PtRhB2 (I-4m2), at 4.5 GPa | OFR2 | volume: 13 Å³ per atom
tetragonal ordered Cd₀.₅Zn₀.₅S (P4̄m2, No. 115), uniaxial strain ε = +1.6% along [001] | LDA | calculated band gap: 1.1 eV
monoclinic indium gallium aluminum phosphide (InGaAl₂P₄) (Cm, No. 8), -4.5% biaxial strain parallel to (001), zero out-of-plane strain | PBE0 | calculated band gap: 2.4 eV
Heusler FeCo₂Ga, uniaxial strain ε = +1.5% along [111] | rSCAN | density of states within about 0.2 eV of the Fermi level: 0.412 states/eV per atom | mean Fermi velocity: 4.766 10⁵ m/s | spin polarisation near the Fermi level: -10.24 % | largest spin moment on one atom: 2.929 μB
cubic indium nickel bismuth antimonide (In₄Ni₄BiSb₃) (P4̄3m, No. 215) | LDA (remark: without LO-TO splitting) | top optical phonon: 195 cm⁻¹
monoclinic potassium sodium scandium selenide (KNa₂Sc₃Se₆) (Cm, No. 8) | LDA | calculated band gap: 1.2 eV
L10 MnPd (P4/mmm, No. 123) | LAK | density of states within about 0.4 eV of the Fermi level: 0.306 states/eV per atom | largest spin moment on one atom: 4.137 μB [experiment: MnPd (CuAuI type, P4/mmm): ordered moment 4.4 μB (for Mn, 298 K, neutron diffraction)]
tetragonal sodium aluminum vanadium oxide (NaAlVO₄) (I4̄, No. 82) | PBEsol | bulk modulus: 43 GPa
KNaZn2P2 (P4mm) | HSE06 | volume: 21 Å³ per atom
rhombohedral nickel telluride (NiTe) (R3̄m, No. 166), +2% strain along the [11̄00] axis, no transverse cell relaxation | r2SCAN+D3(BJ) | density of states within about 0.2 eV of the Fermi level: 0.677 states/eV per atom | mean Fermi velocity: 5.046 10⁵ m/s | energy relative to the unstrained cell: 2.499 meV/atom | uniaxial stress, positive in tension: 1.824 GPa
orthorhombic scandium gallium nitride (Sc₅GaN₆) (Pmmm, No. 47) | r2SCAN | volume: 11 Å³ per atom
tetragonal Fr₂NbSeI₅ (I4mm, No. 107) | M11-L | calculated smallest direct gap: 0.990 eV
orthorhombic intermetallic AuSn₂ (Pnnm, No. 58), +1.5% (010) biaxial strain | HSE06 | volume: 26 Å³ per atom [experiment: unstrained AuSn2 (Pbca): volume 23.72 Å³/atom (diffraction)]
orthorhombic intermetallic FeRuIr₆ (Cmmm, No. 65) | PBEsol (remark: not the ground state) | volume: 14 Å³ per atom
cubic Mg₂Ge | PBEsol | longitudinal speed of sound in a polycrystal: 5.940 km/s | transverse speed of sound in a polycrystal: 3.696 km/s | elastic Debye temperature: 436.7 K [experiment: Debye temperature 363 K (300 K)]
hexagonal platinum sulfide (PtS₂) (P6₃mc, No. 186), +1.6% biaxial strain parallel to (0001), zero out-of-plane strain | HSE06+D3(BJ) | calculated band gap: 1.4 eV [experiment: unstrained PtS2 (P-3m1): band gap 0.95 eV]
orthorhombic ordered Cs₀.₅Rb₀.₅S (Imm2, No. 44) | HSE06 | lattice constant a: 5.129 Å | lattice constant b: 7.190 Å | lattice constant c: 8.855 Å | density: 2.873 g/cm³ | mean distance to the nearest neighbour: 2.763 Å
tetragonal ZnCu₄S₄Te (I4̄, No. 82) | mBEEF | density of states within about 0.2 eV of the Fermi level: 0.668 states/eV per atom
orthorhombic vanadium ruthenium iridium oxide (VRuIr₂O₈) (Immm, No. 71) | PBEsol (remark: doubtful) | energy of formation: -1.3 eV per atom
hexagonal calcium magnesium germanide (CaMgGe) (P6₃/mmc, No. 194), keeping the CaZnGe lattice | PBEsol | density of states within about 0.2 eV of the Fermi level: 0.083 states/eV per atom
Ga4PAs2Sb (I-4) | SevenNet-0 (machine-learned potential) (remark: without LO-TO splitting) | top optical phonon: 302 cm⁻¹
CuTlO2 (R-3m) | HISS (remark: doubtful) | calculated smallest direct gap: 1.736 eV
WCuAl2 (P4/mmm) | r2SCAN (remark: without LO-TO splitting) | top optical phonon: 381 cm⁻¹
trigonal intermetallic MgIr₂Sn₂ (P3̄m1, No. 164) | PET-OMat-S (machine-learned potential) (remark: without LO-TO splitting) | top optical phonon: 285 cm⁻¹
trigonal barium lanthanum palladium arsenide (BaLaPd₂As₂) (P3̄m1, No. 164) | PET-OMat-S (machine-learned potential) | bulk modulus: 70 GPa
orthorhombic InAlPAs (Pmm2, No. 25) | rVV10 | volume: 25 Å³ per atom
MoPt2-type VPt2 (Immm) | r2SCAN | density of states within about 0.2 eV of the Fermi level: 0.648 states/eV per atom | mean Fermi velocity: 4.923 10⁵ m/s
tetragonal LiLa₂AuO₂Te₂ (P4̄m2, No. 115) | PBEsol | elastic constant C13: 47.63 GPa | elastic constant C33: 76.91 GPa | elastic constant C44: 29.44 GPa | Poisson's ratio (Hill average): 0.294 | longitudinal speed of sound in a polycrystal: 3.798 km/s | transverse speed of sound in a polycrystal: 2.053 km/s
TaB (Cmcm) | r2SCAN | lattice constant a: 3.277 Å | lattice constant b: 8.687 Å | lattice constant c: 3.155 Å | density: 14.18 g/cm³ | mean distance to the nearest neighbour: 2.141 Å | shortest distance from Ta to its first shell of neighbours: 2.393 Å [experiment: a = 3.275, b = 8.66, c = 3.153 Å (on the paper's own axes), density 14.29 g/cm³ (CrB type, X-ray)]
trigonal intermetallic PtCu₃Ag₂ (P3̄m1, No. 164) | r2SCAN | energy of formation: 0.0 eV per atom
CsRbV2As4 (F-43m) | HSE06 | energy of formation: -0.3 eV per atom
orthorhombic GeTe₂ (Fdd2, No. 43), +3% (001) biaxial strain | WC | calculated smallest direct gap: 0.744 eV